Task: estimate the revPBE+D3(BJ) result for cubic perovskite KPbBr3.
Answer: formation energy -1.42 eV/atom

Q: What does BLYP+D3(BJ) give for 1T-SnS2 (remark: doubtful: it relaxed to a cell whose proportions differ from the given one's by over 8%)?
A: The calculated band gap is 0.64 eV.
In experiments on SnS2 (P-3m1), the band gap is 2.21 eV (CdI2 type, indirect, optical absorption).

Task: estimate the RPBE result for GeSi3O8 (C2) (remark: doubtful: it includes the strain energy of another functional's geometry).
Answer: formation energy -2.38 eV/atom

Task: estimate the DFT-LDA result for B2NP (P3m1).
Answer: volume 8.6 Å³/atom

Q: What does HSE06 hybrid DFT give for rhombohedral BaTiO3 (+0.8% biaxial strain in the (10-10) plane)?
A: The calculated band gap is 4.05 eV.
As measured, unstrained BaTiO3 (P4mm) has a band gap of 3.2 eV.

Q: What does DFT (PBEsol) give for KPb2PCl2 (P-6m2) (at 6 GPa)?
A: The volume is 24.7 Å³/atom.

Task: estimate the HSE06@PBE result for CdZnS2 (P63mc).
Answer: calculated band gap 2.26 eV

Task: estimate the DFT (PBEsol) result for TiCo2Be (Fm-3m) (+1.5% biaxial strain in the (110) plane).
Answer: volume 10.7 Å³/atom

Task: estimate the DFT (PBEsol) result for NiAs-type CrSb (spins ferromagnetic).
Answer: lattice constant a 3.945 Å, lattice constant c 5.726 Å, density 7.476 g/cm³ and mean distance to the nearest neighbour 2.690 Å
Measurements on CrSb (hexagonal, P63/mmc) find a = 4.14, c = 5.51 Å (X-ray diffraction) and a density of 7.11 g/cm³ (298 K).

Task: estimate the r2SCAN meta-GGA result for Nb4W3Mo (Pm) (-1.5% biaxial strain in the (001) plane).
Answer: longest distance from W to its first shell of neighbours 2.883 Å and strain normal to the (001) plane 2.071 %

Q: What does PET-OMat-S (machine-learned potential) give for K2LiSbCl6 (Fm-3m)?
A: The volume is 28.4 Å³/atom.

Task: estimate the DFT (PBEsol) result for BIn2N3 (P3m1).
Answer: hole mass (harmonic mean over directions) 0.150 m_e

Q: What does DFT (PBEsol) give for NaReO4 (I41/a)?
A: The lowest optical phonon at the zone centre (negative if imaginary) is 75.43 cm⁻¹, the mean electronic relative permittivity is 3.088, the long-wavelength refractive index (mean over directions) is 1.757 and the birefringence (extraordinary less ordinary index) is 0.081.

Q: What does rVV10 give for VMoSSe3 (P3m1)?
A: The volume is 20.5 Å³/atom.

Task: estimate the PBE+D3(BJ) result for 2H-NbS2 (remark: without LO-TO splitting).
Answer: highest zone-center phonon 399 cm-1
Experimentally, NbS2 (3-layer polytype, R3m) has a highest zone-centre phonon of 450 cm⁻¹ (Raman spectroscopy).

Q: What does vdW-DF2 give for ScAl3N4 (Cm) (remark: doubtful)?
A: The electron effective mass is 1.10 m_e.